{"compound": "Sn2NF", "space_group": "Pmn21", "system": "-2% uniaxial strain along [100]", "method": "rev-vdW-DF2", "energy relative to the unstrained cell [meV/atom]": 1.991, "uniaxial stress, positive in tension [GPa]": -1.507}
{"compound": "monoclinic GeC", "space_group": "Pm", "method": "r²SCAN", "density of states within about 0.4 eV of the Fermi level [states/eV per atom]": 0.197}
{"compound": "hexagonal SmMn6Sn6 intermetallic", "space_group": "P6/mmm", "method": "GGA-PBE", "volume [Å³/atom]": 18.0}
{"compound": "CuAlO2", "space_group": "P3m1", "method": "r²SCAN", "remark": "doubtful", "density of states within about 0.2 eV of the Fermi level [states/eV per atom]": 0.192}
{"compound": "RuSe2", "space_group": "Pnnm", "system": "-2.4% uniaxial strain along [010], other dimensions held", "method": "PBE+SOC", "theoretical band gap [eV]": 0.64, "observed": "unstrained RuSe2 (Pa-3): band gap = 0.9 eV"}
{"compound": "monoclinic B12GeC2", "space_group": "Cm", "system": "-1.2% uniaxial strain along [001]", "method": "rev-vdW-DF2", "mean electron effective mass [m_e]": 0.45}
{"compound": "tetragonal iron nickel nitride FeNiN", "space_group": "P4/mmm", "method": "PET-OMat-S (machine-learned potential)", "volume [Å³/atom]": 9.7}
{"compound": "tetragonal magnesium cobalt copper carbide Mg2Co3Cu3C2", "space_group": "P-4m2", "method": "r²SCAN", "remark": "doubtful: a missing or small moment may come from starting with too little spin, or none", "density [g/cm³]": 6.553, "mean distance to the nearest neighbour [Å]": 2.053, "lattice constant a [Å]": 3.830, "lattice constant c [Å]": 7.603, "mean distance from the Cu site to its 2 nearest neighbours [Å]": 1.921}
{"compound": "orthorhombic lithium manganese tin oxide LiMnSnO4", "space_group": "Pmc2_1", "system": "spins ferromagnetic", "method": "PW91", "largest spin moment on one atom [μB]": 3.573}
{"compound": "rhombohedral Hf2CN", "space_group": "R-3m", "system": "+1.5% uniaxial strain along [0001]", "method": "GGA-PBEsol", "density of states within about 0.2 eV of the Fermi level [states/eV per atom]": 0.232, "energy relative to the unstrained cell [meV/atom]": 3.491, "uniaxial stress, positive in tension [GPa]": 6.394}
{"compound": "tetragonal K2BrI", "space_group": "P4/mmm", "method": "GGA-PBE", "remark": "doubtful", "hole mass (harmonic mean over directions) [m_e]": 0.937}
{"compound": "tetragonal samarium titanium aluminum oxide Sm2TiAlO6", "space_group": "P4/mmm", "system": "at 4.5 GPa", "method": "GGA-PBE", "net magnetic moment [μB/atom]": 1.10}
{"compound": "W3S4Se2", "system": "atomically thin sheet, +1.5% uniaxial strain along a shortest lattice vector", "method": "PET-OMAD-S (machine-learned potential)", "energy relative to the unstrained cell [meV/atom]": 2.791, "uniaxial stress, positive in tension [N/m]": 1.940}
{"compound": "Pb6SeTe5", "space_group": "C2/m", "system": "+2.4% biaxial strain in the (100) plane, other dimensions held", "method": "HSE06@PBE", "theoretical smallest direct gap [eV]": 1.160}
{"compound": "orthorhombic InAl3P2As2", "space_group": "Pmm2", "system": "+3% biaxial strain in the (010) plane", "method": "GGA-PBEsol", "remark": "without LO-TO splitting", "highest zone-center phonon frequency [cm-1]": 411}
{"compound": "trigonal barium strontium titanium oxide BaSr2Ti3O9", "space_group": "P-3m1", "system": "+2% biaxial strain in the (11-20) plane", "method": "GGA-PBEsol", "remark": "doubtful", "energy relative to the unstrained cell [meV/atom]": 10.85}
{"compound": "CdZn4S5", "space_group": "R3m", "method": "SevenNet-0 (machine-learned potential)", "volume [Å³/atom]": 21.4}
{"compound": "alpha-GeTe", "space_group": "R3m", "system": "-1% biaxial strain in the (11-20) plane", "method": "GGA-PBEsol", "strain normal to the (11-20) plane [%]": 0.446}
{"compound": "trigonal indium gallium aluminum nitride InGaAl2N4", "space_group": "P3m1", "method": "SevenNet-l3i5 (machine-learned potential)", "bulk modulus [GPa]": 164}
{"compound": "Sr3Hg", "space_group": "Fm-3m", "method": "PET-OMAD-S (machine-learned potential)", "lowest optical phonon at the zone centre (negative if imaginary) [cm⁻¹]": 23.35}
{"compound": "ZrTi2VSi4", "space_group": "Pmmm", "method": "r²SCAN", "formation energy [eV/atom]": -0.44}
{"compound": "trigonal scandium indium aluminum nitride ScInAlN3", "space_group": "P3m1", "system": "-1.5% biaxial strain in the (10-10) plane", "method": "LDA", "hole mass (harmonic mean over directions) [m_e]": 0.688, "mean in-plane stress, positive in tension [GPa]": -7.410}
{"compound": "Ta3NbS8", "system": "sheet, +2% biaxial strain in its plane", "method": "r²SCAN", "remark": "without LO-TO splitting", "highest zone-center phonon frequency [cm-1]": 394}
{"compound": "rhombohedral NiFe intermetallic", "space_group": "R-3m", "system": "-0.5% uniaxial strain along [0001]", "method": "GGA-PBEsol", "volume [Å³/atom]": 10.7, "observed": "unstrained NiFe (P4/mmm): volume = 11.49 Å³/atom (diffraction)"}
{"compound": "InGaAlP3", "space_group": "Cm", "system": "at 1 GPa", "method": "r²SCAN", "remark": "doubtful", "mean electron effective mass [m_e]": 0.36}
{"compound": "monoclinic AlB3As4", "space_group": "C2/m", "method": "LAK", "theoretical smallest direct gap [eV]": 0.290}
{"compound": "Ge4Te3S", "system": "atomically thin sheet, +0.8% biaxial strain in its plane", "method": "GGA-PBE", "ionization energy [eV]": 4.44}
{"compound": "NaBi", "space_group": "P4/mmm", "method": "r²SCAN", "volume [Å³/atom]": 28.4}
{"compound": "hexagonal TaSiC2", "space_group": "P6_3mc", "method": "GGA-PBE", "volume [Å³/atom]": 12.4}
{"compound": "cubic Ag3Zn intermetallic", "space_group": "Pm-3m", "system": "on the lattice of Hg3Zn", "method": "GGA-PBE", "remark": "doubtful", "mean Fermi velocity [10⁵ m/s]": 11.28}
{"compound": "rhodochrosite (MnCO3)", "space_group": "R-3c", "method": "SCAN", "largest spin moment on one atom [μB]": 4.559, "observed": "ordered moment = 5 μB (calcite, for Mn)"}
{"compound": "hexagonal LuAuSn intermetallic", "space_group": "P6_3mc", "system": "at 6 GPa", "method": "WC", "volume [Å³/atom]": 21.0, "observed": "LuAuSn (F-43m) at ambient pressure: volume = 23.58 Å³/atom (diffraction)"}